First-principles data

| Crystal | Symmetry | System | experimental value | Method | Result |
|---|---|---|---|---|---|
| Cu₂O₇Sr₄ | P2₁/c | - | - | r2SCAN+U+rVV10 | shear modulus 62 GPa; modulus of elasticity 156 GPa |
| CoFeSi | Pnma | double counting: fixed, bands: pbesol, kelvin: 600 | - | PBEsol+DMFT at 600 K with a fixed double counting, paramagnetic | Eg (DMFT, paramagnetic) 0.0 eV; m*/m_DFT from DMFT 1.71; electronic specific heat coefficient γ per formula unit from dynamical mean-field theory 17.7 mJ/(mol K²); largest long-lived local moment of the paramagnet along a single axis from dynamical mean-field theory 0.67 Bohr magnetons; largest DMFT instantaneous on-site magnetic moment (z component) 1.81 Bohr magnetons |
| Fe2O(SO4)2 | C2/m | - | - | r2SCAN+U | bulk modulus B 57 GPa |
| GaSb | - | - | shear modulus = 34.2 GPa (isotropic average of measured elastic constants), Young's modulus = 88 GPa (zincblende, isotropic polycrystal average) | DFT (r2SCAN) | shear modulus 35 GPa; modulus of elasticity 85.7 GPa |
| Br₅Ca₂Cs₃I₂ | I4/mmm | - | - | DFT (r2SCAN) | V/N 41.6 Å^3/atom |
| Mn₂NZn | Cmcm | - | - | the RPA on the rivals' mixture (on r2SCAN's orbitals) | RPA energy with respect to decomposition products 25 meV/atom |
| (101)-oriented tetragonal BFe₃ surface | I4̄ | - | - | DFT (r2SCAN) | surface energy σ 2.61 J m⁻² |
| GeLiMgPt | F4̄3m | - | - | DFT (r2SCAN) | bulk modulus B 101 GPa |
| Mn2NiPtSb2 | R3m | (11-23) surface | - | DFT (r2SCAN) | surface energy σ 1.28 J m⁻² |
| (100)-oriented AlSbTa₆ surface | Pm3̄ | - | - | DFT (r2SCAN) | surface energy σ 2.24 J m⁻² |
| MnTi₂ | I4/mmm | - | - | DFT (r2SCAN) | crystallographic density Dx 5.66 g/cm3; energy above the convex hull of competing phases 25 meV/atom; cohesive energy 4.26 eV/atom; density of states at the Fermi level 0.68 per eV per atom |
| Co₄GaY₄ | C2/m | - | - | DFT (r2SCAN) | crystallographic density Dx 6.21 g/cm3; energy above the convex hull of competing phases 56 meV/atom; cohesive energy 4.47 eV/atom; density of states at the Fermi level 0.60 per eV per atom |